Computed values

formula & space group & case & theory & remark & result & observed \\
\hline
cubic HfO3Pb & Pm-3m, cubic & - & DFT (PBE) & - & cell volume per atom 14.4 A^3/atom & HfO3Pb (Pbam): volume = 14.10 Å³/atom (100 K, diffraction) \\
trigonal Bi4GeTe7 & P-3m1, trigonal & (0001)-plane biaxial strain: +1% & rev-vdW-DF2 & - & cell volume per atom 33.6 A^3/atom & - \\
TiNbVN3 & Imm2 & +1.5% uniaxial strain along [100] & DFT (PBE) & - & density of states N(E) averaged over approximately E_F ± 0.2 eV 0.578 states/eV per atom; spin polarization around the Fermi energy 17.87 %; maximum local spin moment 0.788 μB; strain energy 2.471 meV/atom; longitudinal stress in uniaxial tension (+) or compression (−) 5.176 GPa & - \\
alpha-MnTe & - & (0001)-plane biaxial strain: -2% & PET-OMat-S (machine-learned potential) & doubtful: it relaxed to a cell whose proportions differ from the given one's by over 8% & cell volume per atom 23.0 A^3/atom & unstrained MnTe (P63/mmc): volume = 26.62 Å³/atom (diffraction) \\
trigonal AlGe2SbTe5 & P3m1, trigonal & (0001)-plane biaxial strain: -1% & rev-vdW-DF2 & - & cell volume per atom 28.1 A^3/atom & - \\
orthorhombic AuCoMg & Amm2, orthorhombic & at p = 5 GPa & DFT (PBE) & - & unit cell dimension a 4.289 Å; unit-cell parameter b 8.461 Å; lattice parameter c 4.978 Å; volumetric mass density 10.30 g cm⁻³; mean nearest-neighbour distance 2.582 Å & - \\
tetragonal CuGeO2 & P4/nmm, tetragonal & at p = 5 GPa & SevenNet-l3i5 (machine-learned potential) & - & cell volume per atom 13.5 A^3/atom & - \\
pyrochlore La2Hf2O7 & Fd-3m & - & DFT (r2SCAN) & - & cell volume per atom 14.1 A^3/atom & - \\
orthorhombic CdSeTeZn & Pmm2, orthorhombic & - & HSE06@PBE & - & theoretical band-gap energy 1.20 eV & - \\
rhombohedral Co3PtS2Si & R-3m, rhombohedral & - & RPBE & - & magnetic moment per atom 0.34 μ_B/atom & - \\
rock salt LaTe & - & - & DFT-LDA & - & bulk modulus B 67 GPa & bulk modulus = 60.6 GPa \\
monoclinic NbO5Ta & Pm, monoclinic & ε_[100] = +2%, uniaxial & HSE06@PBE & - & theoretical lowest direct bandgap 4.500 eV & - \\
rhombohedral Al2As5GaIn2 & R3m, rhombohedral & (11-20)-plane biaxial strain: -2% & DFT (PBEsol) & - & cell volume per atom 24.3 A^3/atom & - \\
orthorhombic CdPbPt & Imma, orthorhombic & - & PET-OMat-S (machine-learned potential) & without LO-TO splitting & highest phonon wavenumber at q = 0 (without LO–TO splitting) 182 cm-1 & - \\
t-Te & - & - & DFT (PBE) & - & elastic constant C33 63.55 GPa; elastic constant C44 29.44 GPa; Voigt-Reuss-Hill Poisson ratio ν_VRH 0.213; aggregate compressional wave velocity V_P 2.589 km/s; polycrystalline transverse sound velocity 1.564 km/s; Debye temperature from elastic constants 157.3 K & C33 = 71 GPa (single crystal), C44 = 31.4 GPa (trigonal, single crystal), Poisson's ratio = 0.33 (hexagonal), longitudinal speed of sound = 2610 m/s, transverse speed of sound = 1.41 km/s (polycrystal, 98% dense, ultrasonic pulse-echo), Debye temperature = 153 K (trigonal) \\
trigonal Hf3S3Se5Ti & P3m1, trigonal & lattice fixed to that of Hf3ZrS3Se5 & DFT-LDA & - & theoretical band-gap energy 0.00 eV & - \\
tetragonal CHfN2Ti2 & I4/mmm, tetragonal & - & DFT (PBE) & doubtful: it includes the strain energy of another functional's geometry & E_form -1.38 eV atom⁻¹ & - \\
trigonal AlO3Sc & P3m1, trigonal & - & DFT (r2SCAN) & - & theoretical lowest direct bandgap 4.310 eV & - \\
h-BN & - & ε_[11-20] = -2%, uniaxial & GW (G0W0 from PBEsol) & - & theoretical lowest direct bandgap 5.193 eV & BN (hexagonal layered, P63/mmc): smallest direct gap = 6.36 eV (film, 300 K, photocurrent excitation spectroscopy) \\
monoclinic MoN5Ti4 & C2/m, monoclinic & biaxially strained by -3% in the (001) plane, cell otherwise fixed & DFT (PBE) & - & density of states N(E) averaged over approximately E_F ± 0.2 eV 0.358 states/eV per atom & - \\
tetragonal AsBrNa4 & I4/mmm, tetragonal & - & DFT-LDA & - & lowest Γ-point phonon frequency excluding acoustic modes (imaginary reported as negative) 14.04 cm-1 & - \\
HfS2Se2Zr & - & atomically thin sheet & HSEsol & - & electron affinity χ 5.15 eV & - \\
monoclinic Nb2Se3 & P2_1/m, monoclinic & - & DFT (PBE) & - & cell volume per atom 20.5 A^3/atom & volume = 20.02 Å³/atom (diffraction) \\
tetragonal PbSeSnTe & P4/mmm, tetragonal & (001)-plane biaxial strain: +3.6% & PET-OMat-S (machine-learned potential) & - & strain energy 25.27 meV/atom; avg. in-plane stress (+ = tension) 3.205 GPa & - \\